{"compound": "(11-20)-oriented LaCrAs2 surface", "space_group": "R-3m", "system": "6.0 Å film", "method": "HSEsol", "total magnetic moment per atom [μB per atom]": 0.78}
{"compound": "CoAu2Zn5", "system": "(100)-oriented slab, about 8 Å thick (on the ordered crystal's own axes), with Pt for the outermost Au", "method": "HSE06", "DOS near E_F (about ±0.2 eV) [states/eV per atom]": 0.281}
{"compound": "Mn2CoGa", "space_group": "F-43m", "experiment": "a = 5.862 Å (polycrystal, powder XRD)", "method": "r²SCAN", "unit-cell parameter a [Å]": 5.893}
{"compound": "Ca2Fe2Ge2N", "space_group": "C2/m", "system": "C(N) center, 1 in 4", "method": "PBEsol+DMFT", "largest screened d-shell local moment in the paramagnetic phase [Bohr magnetons]": 0.253, "maximum instantaneous local moment of a d shell [Bohr magnetons]": 1.814}
{"compound": "4H-ZnS", "system": "Sn(S) center (site 1 of 2), 1 in 16", "method": "PBEsol", "remark": "doubtful: the moment doesn't fit the electron count, so bands are partly filled on this k-mesh", "total magnetic moment per cell [Bohr magnetons]": 0.625, "largest on-site spin moment [Bohr magnetons]": 0.112}
{"compound": "Ta3TiCu3", "space_group": "P-6m2", "method": "r²SCAN", "DOS near E_F (about ±0.4 eV) [states/eV per atom]": 0.878, "shear modulus (VRH average) [GPa]": 85.01, "Hill-averaged Young's modulus [GPa]": 220.9, "energy of mixing ΔE_mix (reference states: Ta4Cu3 and Ti4Cu3, both in space group P6/mmm) [meV per atom]": 6.274, "Poisson's ratio ν_H in the Hill approximation": 0.299, "speed of sound (longitudinal, polycrystalline) [km/s]": 4.906}
{"compound": "(110)-oriented cubic K2GeF6 surface", "system": "11.6 Å film", "method": "PBEsol", "CBM depth below vacuum [eV]": 2.46}
{"compound": "ordered Cd0.6Zn0.4Se0.2Te0.8", "space_group": "R3m", "method": "Stillinger-Weber (force field)", "remark": "without LO-TO splitting", "highest Γ-point phonon frequency [cm-1]": 267}
{"compound": "Sn4SbP2", "space_group": "R-3m", "system": "(10-11) surface, 10.5 Å film", "method": "PBEsol", "DOS near E_F (about ±0.2 eV) [states/eV per atom]": 0.445}
{"compound": "Sc3Zn4Si2", "space_group": "P31m", "system": "Ga(Si) center, 1 in 6", "method": "rev-vdW-DF2", "remark": "doubtful: it includes the strain energy of another functional's geometry", "substitutional energy [eV]": 0.10}
{"compound": "(100)-oriented CaIrSn3 surface", "space_group": "I4mm", "system": "9.5 Å film", "method": "PBEsol", "DOS near E_F (about ±0.2 eV) [states/eV per atom]": 0.502}
{"compound": "Ru3Ir2NiAl2", "space_group": "P4/mmm", "method": "r²SCAN", "ΔE_f [eV atom⁻¹]": -0.30}
{"compound": "ordered Nb3In0.5Ga0.5", "space_group": "Pm-3", "method": "MS-B86bl", "DOS near E_F (about ±0.4 eV) [states/eV per atom]": 1.247, "energy of mixing ΔE_mix (reference states: Nb3In and Nb3Ga, both in space group Pm-3n) [meV per atom]": 10.85}
{"compound": "Mg3ZnGa4", "space_group": "Immm", "method": "MACE-MPA-0 (machine-learned potential)", "shear modulus (VRH average) [GPa]": 13.84, "Hill-averaged Young's modulus [GPa]": 37.63, "Poisson's ratio ν_H in the Hill approximation": 0.360, "speed of sound (longitudinal, polycrystalline) [km/s]": 3.749, "isotropic aggregate V_S [km/s]": 1.755, "Θ_D (elastic) [K]": 219.4}
{"compound": "Ca4GeTe3Se2", "space_group": "P1", "method": "r²SCAN", "calculated energy band gap [eV]": 2.13}
{"compound": "(100)-oriented Mg4NiO5 surface", "space_group": "C2/m", "system": "17.1 Å film", "method": "vdW-DF2", "work function Φ [eV]": 4.53}